Calculated properties

| Compound | Space group | System | experiment | Method | Remark | Result |
|---|---|---|---|---|---|---|
| dicobalt boride | I4/mcm | - | - | DFT (r2SCAN) | doubtful | orbital moment of the most magnetic element 0.036 μB |
| Cd2SiO4 | Pbam | - | - | optPBE-vdW | - | energy of formation -1.80 eV/atom |
| ordered Hf$_{0.5}$Ti$_{0.5}$O$_2$ | Cmmm | fixed HfGeO$_4$ cell | Hf0.5Ti0.5O2 (columbite-type (alpha-PbO2), disordered cations, Pbcn): bulk modulus = 147 GPa (ceramic, 300 K, high-pressure x-ray diffraction) | DFT (r2SCAN) | - | bulk modulus 289 GPa |
| Ba2 Bi2 O7 | C2/m | (010) plane strained biaxially by -3.6% | - | evGW0@r2SCAN | - | calculated smallest direct gap 3.469 eV |
| C$_{11}$H$_8$BrN$_3$O | P$\bar{1}$ | under 2 GPa | - | r2SCAN+D3(BJ) | doubtful | mean electron mass 2.48 m_e |
| As4 Ca1 Cd1 Mn8 | P2/m | - | - | PBEsol+DMFT | - | largest lasting moment of a d shell in the paramagnet 3.671 μB; largest instantaneous moment of a d shell 3.791 μB |
| As1 Br2 Sb1 Sr4 | I$\bar{4}$m2 | - | - | r2SCAN0 | - | calculated band gap 2.59 eV |
| Al1 Ni9 Sn2 | P4/mmm | - | - | MACE-MPA-0 (machine-learned potential) | - | lowest optical phonon at the zone centre (negative if imaginary) 90.13 cm⁻¹ |
| W4NbMo5 | P4/mmm | - | - | DFT-LDA | doubtful | density of states within about 0.2 eV of the Fermi level 0.627 states/eV per atom |
| Pb4SnSe2Te3 | Imm2 | +4.5% biaxial strain in the (010) plane, other dimensions held | - | PET-OMat-S (machine-learned potential) | - | energy relative to the unstrained cell 25.07 meV/atom; mean in-plane stress, positive in tension 2.268 GPa |
| Au3 Lu2 Y1 | P4/mmm | - | - | DFT (PBEsol) | - | energy of formation -0.87 eV/atom |
| Hg1 Pb2 Sn1 Te4 | P2/m | - | - | vdW-DF-cx | - | density of states within about 0.2 eV of the Fermi level 0.271 states/eV per atom |
| Cr1 Hf3 N4 | R$\bar{3}$m | - | - | SevenNet-0 (machine-learned potential) | - | volume 10.9 Å³/atom |
| C5 Mo2 Si2 W1 | R3m | - | - | PET-OMAD-S (machine-learned potential) | - | lowest optical phonon at the zone centre (negative if imaginary) 55.52 cm⁻¹ |
| Hf1 Pb1 Rh1 | Pnma | +1.5% axial strain in the [100] direction | - | DFT (r2SCAN) | - | longest distance from Hf to its first shell of neighbours 3.576 Å; mean transverse strain -0.403 % |
| Au1 Ni2 Zn1 | P4/mmm | under 2.5 GPa | - | DFT-LDA | - | density of states within about 0.2 eV of the Fermi level 1.006 states/eV per atom; mean Fermi velocity 2.678 10⁵ m/s; spin polarisation near the Fermi level -25.98 %; largest spin moment on one atom 0.184 μB |